First-principles data

orthorhombic Co4 N1 Ni4 [Pmm2], superlattice period 2 + 2 | DFT (PBEsol) | ΔH_f 0.02 eV atom⁻¹
monoclinic ordered Ga0.5Al0.25In0.25P0.25As0.75 [Pm], superlattice period 1 + 1 | HSE06 hybrid DFT | electron effective mass 0.09 m₀
monoclinic Al2 Co1 Pt3 [Cm] | EAM (force field) (remark: doubtful: it relaxed to a cell whose proportions differ from the given one's by over 8%) | Debye characteristic temperature from elastic data 296.8 K
monoclinic Hg3 S2 Se1 [Cc] | r2SCAN meta-GGA | volume 27.3 Å^3/atom
trigonal Ca1 Mg1 O2 S2 Zn2 [P3m1], superlattice period 2 + 2 | HSE06 hybrid DFT | calculated band gap 2.91 eV
tetragonal Fe2 Ge2 Pd1 Pt1 [P4mm] | rSCAN (remark: doubtful: it includes the strain energy of another functional's geometry) | ΔH_f -0.17 eV atom⁻¹
LaYAg2 [Fm-3m] | RPA@r2SCAN | ΔH_f -0.24 eV atom⁻¹
trigonal Nb1 S1 Se1 [P-3m1], superlattice period 2 + 2 | rev-vdW-DF2 | density of states N(E) averaged over approximately E_F ± 0.4 eV 0.542 states/eV per atom
tetragonal Cd1 N2 Si1 [I-42d] | DFT-LDA | calculated band gap 1.95 eV
B2AsP [P-4m2], 4 + 4 superlattice | DFT-LDA | electron effective mass 0.35 m₀
tetragonal Ir2 Rh2 Ta1 Ti1 Zn2 [P-4m2], superlattice period 1 + 1 | DFT (PBEsol) | ΔH_f -0.65 eV atom⁻¹
tetragonal Co3 Ga4 Mn1 [P4/mmm] | MS2 | density of states N(E) averaged over approximately E_F ± 0.4 eV 0.389 states/eV per atom | electron spin polarization in an energy window around E_F -0.44 % | largest local spin magnetic moment μ_spin 2.360 μB
orthorhombic ordered Ta0.5Nb0.5N [Pbcm], superlattice period 2 + 2 | r2SCAN meta-GGA | density of states N(E) averaged over approximately E_F ± 0.4 eV 0.179 states/eV per atom
1T-manganese diselenide | r2SCAN+rVV10 | volume 20.9 Å^3/atom; vs lab value: MnSe2 (Pa-3): volume = 22.02 Å³/atom (diffraction)
orthorhombic Co1 Hf2 Ni1 [Amm2] | r2SCAN meta-GGA | ΔH_f -0.42 eV atom⁻¹
trigonal Ca2 O3 V1 [P-3m1] | r2SCAN+D3(BJ) (remark: not the ground state) | magnetic moment 0.50 μ_B/atom
monoclinic Ba2 Mg1 Se4 Sr1 [P2/m] | MACE-MPA-0 (machine-learned potential) | ΔH_f -1.77 eV atom⁻¹
NaCuMnTe2 [P3m1] | DFT (PBEsol) | C44 10.90 GPa | largest local spin magnetic moment μ_spin 4.091 μB | Poisson's ratio (Voigt–Reuss–Hill average) 0.318 | longitudinal sound speed in the polycrystalline material 3.118 km/s | transverse elastic wave velocity in the polycrystal 1.609 km/s | Debye characteristic temperature from elastic data 184.4 K
rhombohedral Al1 Ga1 Se2 Te1 [R3m] | r2SCAN meta-GGA (remark: doubtful: it includes the strain energy of another functional's geometry) | ΔH_f -0.64 eV atom⁻¹
orthorhombic Ir1 O3 Sr1 [Cmcm] | r2SCAN meta-GGA | density of states N(E) averaged over approximately E_F ± 0.4 eV 0.325 states/eV per atom | electron spin polarization in an energy window around E_F -31.82 % | largest local spin magnetic moment μ_spin 0.490 μB
orthorhombic Co1 Cu1 Ti1 [Cmcm] | SevenNet-0 (machine-learned potential) (remark: doubtful: it relaxed to a cell whose proportions differ from the given one's by over 8%) | ΔH_f -0.31 eV atom⁻¹
CaBeSbH [P3m1] | BLYP (remark: doubtful: it includes the strain energy of another functional's geometry) | ΔH_f -0.59 eV atom⁻¹
cubic Al1 Re4 W1 [F-43m] | HISS+SOC | density of states N(E) averaged over approximately E_F ± 0.4 eV 0.601 states/eV per atom
hexagonal Hf1 In1 Zr6 [P-6m2] | SCAN | density of states N(E) averaged over approximately E_F ± 0.4 eV 0.948 states/eV per atom